Computed values

PET-OMAD-S (machine-learned potential) predicts that In3Ga3N4As2 (P3m1, no. 156) has an E_form of -0.05 eV per atom.

PBE+U predicts that Ag3CoF6 (R-3, no. 148) has an E_form of -1.62 eV per atom.

AM05 predicts that TiGa8 (I4/mmm, no. 139) (remark: doubtful: it includes the strain energy of another functional's geometry) has an E_form of -0.06 eV per atom.

LDA gives Pb2AlTaO6 (P4/mmm, no. 123) (remark: doubtful: it includes the strain energy of another functional's geometry) an E_form of -2.61 eV per atom.

PBE gives In3AlP2Sb2 (R3m, no. 160) (remark: doubtful: it includes the strain energy of another functional's geometry) an E_form of -0.12 eV per atom.

rev-vdW-DF2 predicts that PbSi4C3Ge2 (R3m, no. 160) has an E_form of 0.13 eV per atom.

LAK gives HfZr2Nb2N5 (R3m, no. 160) (remark: doubtful: it includes the strain energy of another functional's geometry) an E_form of -1.50 eV per atom.

PBE predicts that Ga4AsSb3 (R3m, no. 160) has an E_form of -0.20 eV per atom.

r2SCAN+D3(BJ) predicts that Ag2ZnSiSe4 (I-4, no. 82) (remark: doubtful: it includes the strain energy of another functional's geometry) has an E_form of -0.45 eV per atom.

SevenNet-0 (machine-learned potential) predicts that LaLuAl2O6 (P-3m1, no. 164) has an E_form of -3.21 eV per atom.

revTPSS gives ZrHfO4 (Pmmn, no. 59) (remark: doubtful: it includes the strain energy of another functional's geometry) an E_form of -3.49 eV per atom.

LDA predicts that AlB3N4 (Pmm2) (remark: doubtful: it includes the strain energy of another functional's geometry) has an E_form of -1.22 eV per atom.

r²SCAN gives YTaO4 (I-4m2, no. 119) an E_form of -3.50 eV per atom. In experiments on YTaO4 (M' monoclinic, P2/c), the formation enthalpy is -2067 kJ/mol (powder, 298 K, oxide melt solution calorimetry with literature oxide enthalpies).

LDA predicts that MnBiO4 (Cmcm) has an E_form of -1.64 eV per atom.

PBEsol gives CSi3O8 (C2/m, no. 12) an E_form of -1.89 eV per atom.

r2SCAN+D4 gives LuO2 (P4/nmm, no. 129) (remark: doubtful: it includes the strain energy of another functional's geometry) an E_form of -2.99 eV per atom.

PET-OMat-S (machine-learned potential) predicts that Ni2GeSi (Pmc21, no. 26) has an E_form of -0.36 eV per atom.

PBEsol gives Al3SbAs2 (P3m1, no. 156) an E_form of -0.29 eV per atom.

PBE predicts that Ba3HfSn2S9 (Cmmm, no. 65) (remark: doubtful: it includes the strain energy of another functional's geometry) has an E_form of -1.19 eV per atom.

PET-OMat-S (machine-learned potential) gives KCuNbN2 (P-4m2) an E_form of -0.25 eV per atom.

SevenNet-0 (machine-learned potential) gives Ca2TiNbO6 (P4/mmm, no. 123) an E_form of -2.90 eV per atom.

PBEsol gives MgPd6Au (P4/mmm, no. 123) an E_form of -0.26 eV per atom.

PW91 predicts that AgSbTe2 (R-3m) (remark: doubtful: it includes the strain energy of another functional's geometry) has an E_form of -0.07 eV per atom. In experiments on AgSbTe2 (Fm-3m), the formation enthalpy is -44.5 kJ/mol (298 K, EMF).

PBEsol predicts that FeNbO4 (F222, no. 22) has an E_form of -2.13 eV per atom.

PBE predicts that cubic perovskite BaMoO3 (Pm-3m, no. 221) has an E_form of -2.38 eV per atom. Experiment gives it a formation enthalpy of -289 kcal/mol (298 K).

LAK gives Cd2Sn2S2TeSe (Pmm2, no. 25) (remark: doubtful: it includes the strain energy of another functional's geometry) an E_form of -0.44 eV per atom.

LDA gives Zr3HfO8 (Pmm2, no. 25) an E_form of -3.90 eV per atom.

PBEsol gives Gd2Au2GaP (P-6m2, no. 187) an E_form of -0.88 eV per atom.

SevenNet-l3i5 (machine-learned potential) gives ZrCo6Ge3Si3 (P-6m2, no. 187) an E_form of -0.46 eV per atom.

LDA gives Y4P2O3 (P-6m2, no. 187) an E_form of -2.66 eV per atom.

PBEsol gives Cu2CoNi (P2/m, no. 10) (remark: doubtful: it includes the strain energy of another functional's geometry) an E_form of 0.17 eV per atom.

PBE gives SiSn2GeO8 (Cmm2, no. 35) an E_form of -1.82 eV per atom.